B2NAs (Amm2) was studied in GFN1-xTB (tight binding) (remark: doubtful: it relaxed to a cell whose proportions differ from the given one's by over 8%), where its atomic volume equals 12 Å^3/atom. Au3Li (Pm-3m) was studied in RPBE, where its bulk modulus equals 88 GPa. In experiments on SrSi2 (P4332), the Debye temperature is 380 K (polycrystal, from elastic constants, quoted from Hashimoto et al.). SrSi2 (R-3m) was studied in MACE-MPA-0 (machine-learned potential), where its elastic modulus C44 equals 30.10 GPa, its polycrystalline Poisson's ratio ν (Hill average) equals 0.248, its polycrystalline longitudinal sound velocity equals 5.633 km/s, its polycrystalline shear wave velocity equals 3.262 km/s and its Debye temperature (elastic) equals 370.5 K. Within LDA (VWN), Ni2CoFe (R-3m) (-1% biaxial strain in the (0001) plane) is found to have a theoretical E_gap of 0.0 eV.